Task: estimate the DFT (PBEsol) result for the (110) surface plane of AsTl (space group F-43m) (slab thickness = 11.2 Å).
Answer: E_vac − E_CBM 4.50 eV

Q: What does HSE06@PBE give for a two-dimensional crystal of Janus SSeSn (3 layers thick) (remark: doubtful)?
A: The E_vac − E_CBM is 4.85 eV.

Task: estimate the r2SCAN meta-GGA result for the (110) surface plane of rock-salt sodium bromide (slab thickness = 16.7 Å).
Answer: E_vac − E_CBM 1.76 eV
As measured, NaBr (Fm-3m) has an electron affinity of 0.4 eV (experimental parameter quoted from the review by Poole et al.).

Q: What does DFT-LDA give for the (010) surface plane of AlLi4O6Ta (space group Amm2) (slab thickness = 15.5 Å)?
A: The E_vac − E_CBM is 2.29 eV.

Q: What does PBE0@PBE give for a two-dimensional crystal of 2H-tungsten(IV) sulfide (2 layers thick)?
A: The E_vac − E_CBM is 3.30 eV.
Measurements on WS2 (R3m) find an electron affinity of 3.62 eV (film, 1 layer, inverse photoemission with UPS).

Q: What does DFT (PBEsol) give for the (110) surface plane of BrClCsTl (space group P4mm) (slab thickness = 3.4 Å)?
A: The E_vac − E_CBM is 1.99 eV.

Q: What does DFT (PBEsol) give for the (110) surface plane of ordered Hf0.5Ti0.5O2 (space group C2/m) (slab thickness = 10.9 Å)?
A: The E_vac − E_CBM is 4.02 eV.

Q: What does HSE06@PBE give for the (010) surface of Al6P2As3Sb (space group Cm) (12.1 Å film)?
A: The E_vac − E_CBM is 3.54 eV.

Task: estimate the DFT-LDA result for the (100) surface plane of As3GaIn2 (space group I-4m2) (slab thickness = 4.2 Å).
Answer: E_vac − E_CBM 4.19 eV

Task: estimate the rev-vdW-DF2 result for a two-dimensional crystal of Br4CoNi (space group C2/m) (1 ML) (remark: doubtful: the cells may be in different spin or electronic states, so their differences needn't come from the stated change).
Answer: E_vac − E_CBM 5.95 eV

Task: estimate the PBE+D3(BJ) result for a two-dimensional crystal of 2H-SSeW (space group P6_3mc) (3 layers thick) (remark: doubtful).
Answer: E_vac − E_CBM 5.24 eV

Q: What does HSE06@PBE give for a two-dimensional crystal of 4H-gallium monoselenide (1 ML)?
A: The E_vac − E_CBM is 3.34 eV.
When GaSe (phase not stated) is measured, the electron affinity is 3.35 eV.

Q: What does HSE06 hybrid DFT give for the (11-20) surface plane of CuPt-ordered In0.5Al0.5P (slab thickness = 6.1 Å)?
A: The E_vac − E_CBM is 4.61 eV.

Task: estimate the r2SCAN meta-GGA result for the (11-20) surface plane of ordered Na0.5Li0.5Cl (space group R-3m) (slab thickness = 5.6 Å).
Answer: E_vac − E_CBM 1.36 eV

Q: What does DFT (PBEsol) give for the (001) surface plane of cadmium monoxide (space group P4_2/mnm) (slab thickness = 5.4 Å)?
A: The E_vac − E_CBM is 5.08 eV.

Q: What does DFT (PBEsol) give for the (001) surface plane of trirutile-type lithium hexafluorotitanate (slab thickness = 8.9 Å)?
A: The E_vac − E_CBM is 3.64 eV.

Q: What does optB88-vdW give for the (110) surface plane of beta-carborundum (slab thickness 9.2 Å, H-passivated)?
A: The E_vac − E_CBM is 3.13 eV.

Q: What does PBE+D3(BJ) give for the (11-20) surface plane of ordered KCl0.5Br0.5 (space group R-3m) (slab thickness = 9.0 Å)?
A: The E_vac − E_CBM is 1.57 eV.

Task: estimate the rev-vdW-DF2 result for a two-dimensional crystal of GeSb2Se2Te2 (space group R3m) (2 layers thick) (remark: doubtful).
Answer: E_vac − E_CBM 4.89 eV

Q: What does HSE06@PBE give for the (010) surface plane of HfO4Sn (space group P2_1/m) (slab thickness = 5.2 Å)?
A: The E_vac − E_CBM is 3.76 eV.

Task: estimate the LAK result for the (10-10) surface plane of Pb6S5Se (space group P-3m1) (slab thickness = 11.1 Å).
Answer: E_vac − E_CBM 3.83 eV

Q: What does DFT-LDA give for the (11-20) surface plane of ordered In0.4Al0.6Sb (space group R3m) (slab thickness = 8.9 Å)?
A: The E_vac − E_CBM is 4.19 eV.

Q: What does HSE06@PBE give for a two-dimensional crystal of diarsenic tritelluride (space group C2/m) (3 layers thick)?
A: The E_vac − E_CBM is 4.10 eV.

Task: estimate the LAK result for a two-dimensional crystal of ordered GeTe0.75Se0.25.
Answer: E_vac − E_CBM 3.29 eV

Task: estimate the optB88-vdW result for a two-dimensional crystal of 3R-molybdenum(IV) selenide (space group R3m) (2 layers thick) (remark: doubtful).
Answer: E_vac − E_CBM 4.17 eV

Q: What does DFT (PBEsol) give for the (10-10) surface plane of GaN3Sc2 (space group P-3m1) (slab thickness = 5.4 Å)?
A: The E_vac − E_CBM is 3.27 eV.

Task: estimate the DFT (PBEsol) result for the (100) surface plane of LaO8Si2Ta (space group I-4m2) (slab thickness = 10.3 Å).
Answer: E_vac − E_CBM 3.97 eV

Task: estimate the HSE06@PBE result for a sheet of 1T-PtS2 (space group P-3m1) (4 layers).
Answer: E_vac − E_CBM 4.87 eV

Q: What does RPBE give for a slab model of the (0001) surface of aluminum(III) oxide (thickness t ≈ 9 Å)?
A: The E_vac − E_CBM is 1.65 eV.

Q: What does DFT-LDA give for the (11-20) surface of NaLi5P2 (space group P3m1) (6.5 Å film)?
A: The E_vac − E_CBM is 2.68 eV.

Q: What does DFT-LDA give for the (010) surface plane of BiGe2SbTe5 (space group Cm) (slab thickness = 9.1 Å)?
A: The E_vac − E_CBM is 4.67 eV.

Q: What does HSE03 give for the (100) surface plane of GeSc2Te4 (space group I-4m2) (slab thickness = 5.9 Å)?
A: The E_vac − E_CBM is 3.95 eV.